- Cr1 Fe1 Hg1 Zn1 [P4mm], under 8 GPa pressure: PBEsol (remark: not the ground state) density of states within about 0.2 eV of the Fermi level 0.842 states/eV per atom, mean Fermi velocity 2.021 10⁵ m/s, spin polarisation near the Fermi level -45.43 %, largest spin moment on one atom 2.863 μB
- Co3 Fe1 Mn1 Ni3 [Pmm2]: vdW-DF magnetic moment 1.32 μB per atom
- Ge11 Si5 [P3m1]: PBEsol volume 21.8 Å³ per atom
- Lu1 Mg1 Os1 Y1 [F4̄3m]: PBEsol (remark: without LO-TO splitting) highest zone-center phonon 269 cm⁻¹
- hcp cadmium [P6₃/mmc]: r2SCAN volume 21.8 Å³ per atom; vs measured: volume 21.59 Å³/atom (diffraction)
- Au2 Ga1 Li4 Pb1 [R3m]: PET-OMAD-S (machine-learned potential) formation energy -0.45 eV per atom
- Cd1 Mg3 S3 Te1 [P3m1]: HSE06@PBE theoretical band gap 1.74 eV
- Cl2 Cu1 Li1 [P4/mmm]: PBEsol formation energy -1.08 eV per atom
- wurtzite boron nitride, uniaxial [0001] strain of +3%: PBE+D3(BJ) energy relative to the unstrained cell 15.87 meV/atom, uniaxial stress, positive in tension 27.77 GPa
- Cs₂PtBr₆ (cesium hexabromoplatinate) [Fm3̄m]: PBEsol volume 32.4 Å³ per atom
- B2 PtTi [Pm3̄m]: PBE volume 16.1 Å³ per atom; vs measured: volume 16.26 Å³/atom (diffraction)
- Al2 Zn1 [P3̄m1]: LDA theoretical band gap 0.00 eV
- C2 Ge1 Si2 Sn1 [Cm], (100) in-plane biaxial strain of +0.75%: LDA volume 14.8 Å³ per atom
- Co1 Fe2 Rh1 [P4/mmm], +3.38% [100]/[001] shear strain: PBEsol magnetic moment 2.14 μB per atom
- Al1 N4 Sc2 Y1 [P2/m]: PBE lattice constant a 5.562 Å, lattice constant b 3.207 Å, lattice constant c 5.601 Å, density 4.632 g/cm³, mean distance to the nearest neighbour 2.229 Å, β of the conventional cell 110.0 °
- Ag6 Cu8 Ni1 Pt1 [Pm], (010) in-plane biaxial strain of +1.2%: PBEsol theoretical band gap 0.00 eV
- Co2 Ge1 Pt2 Ti1 [P6̄m2]: PBEsol volume 13.7 Å³ per atom
- C1 Ge3 [P4̄m2]: r²SCAN+D3(BJ) (remark: doubtful) density of states within about 0.2 eV of the Fermi level 0.063 states/eV per atom
- CaLuCrO4 [Cmcm]: PBE+U theoretical gap between filled and empty bands at the mesh's k-points, which can be wider than the band gap (0 if under 0.1 eV) 2.90 eV
- Mg1 Mn6 Sn6 [P6/mmm], non-spin-polarized: PBEsol volume 16.0 Å³ per atom
- Au1 Pd1 [R3̄m]: PW91 theoretical band gap 0.00 eV
- stannite Cu2ZnGeSe4 [I-42m], +3% biaxial strain in the (001) plane, other dimensions held: PBEsol energy relative to the unstrained cell 16.39 meV/atom, mean in-plane stress, positive in tension 3.909 GPa
- LiCoO₂ (lithium cobalt oxide) [P4/mmm]: LDA+U density of states within about 0.2 eV of the Fermi level 0.286 states/eV per atom, mean Fermi velocity 3.825 10⁵ m/s, spin polarisation near the Fermi level -17.93 %, largest spin moment on one atom 2.825 μB
- Ni1 Pt1 Si2 Sm1 [I4mm]: PBEsol density 9.335 g/cm³, mean distance to the nearest neighbour 2.485 Å, lattice constant a 4.110 Å, lattice constant c 9.697 Å, mean distance from the Sm site to its 18 nearest neighbours 3.220 Å
- C1 N1 Ta1 V1 [P4/mmm]: PET-OMat-S (machine-learned potential) formation energy -0.78 eV per atom
- Si4 Ta1 W1 [C2/m], uniaxial [100] strain of -3%: SevenNet-l3i5 (machine-learned potential) energy relative to the unstrained cell 12.55 meV/atom, uniaxial stress, positive in tension -9.640 GPa
- Bi1 Cs2 F6 Hg1 [Fm3̄m], under 4 GPa pressure: PET-MAD-S 1.6 (machine-learned potential) volume 20.3 Å³ per atom
- HfSiO₄ (hafnium silicate) [P3̄m1]: PBE hole mass (harmonic mean over directions) 1.379 m_e
- Al3As2Sb [P3m1]: PBEsol+D3(BJ) (remark: doubtful: it includes the strain energy of another functional's geometry) formation energy -0.22 eV per atom
- Hf1 Se6 Sn2, isolated sheet, +1.5% in-plane biaxial strain: PBEsol mean distance to the nearest neighbour 2.695 Å, height between the outermost atoms 3.137 Å, shortest distance from Hf to its first shell of neighbours 2.679 Å, longest distance from Hf to its first shell of neighbours 2.710 Å
- elpasolite dipotassium sodium hexafluoroaluminate, (111) in-plane biaxial strain of +2%: r2SCAN static dielectric constant 6.7
- Cd3SSeTe [Cm], Cm order with 57% unlike pairs: PBE formation energy -0.55 eV per atom